First-principles data

According to DFT-PBEsol, Rb2InLuS4 (P2/m) has a computed bandgap of 1.43 eV. According to optB88-vdW, ScInS2 (R-3m) has a computed bandgap of 0.47 eV. At the r2SCAN+SOC level, Ta2NbW3 (P4/mmm) shows a computed bandgap of 0.00 eV. When unstrained LaFe2Ge2 (I4/mmm) is measured, the band gap is 0 eV (a metal, no gap). At the DFT-r2SCAN level, LaFe2Ge2 (I4/mmm) (uniaxial strain ∥ [100]: +0.8%) shows a computed bandgap of 0.00 eV. At the DFT-HSE06 level, Li3RhO4 (Cmmm) (-1% biaxial strain in the (010) plane) shows a computed bandgap of 2.10 eV. According to DFT-r2SCAN, MoVC2 (P63/mmc) has a computed bandgap of 0.00 eV. According to DD-RSH-CAM, B4P3N (Imm2) ((010) plane strained biaxially by +1%) has a computed bandgap of 0.90 eV. At the DFT (LDA) level, LiBa2CuAs2 (P-6m2) shows a computed bandgap of 0.24 eV.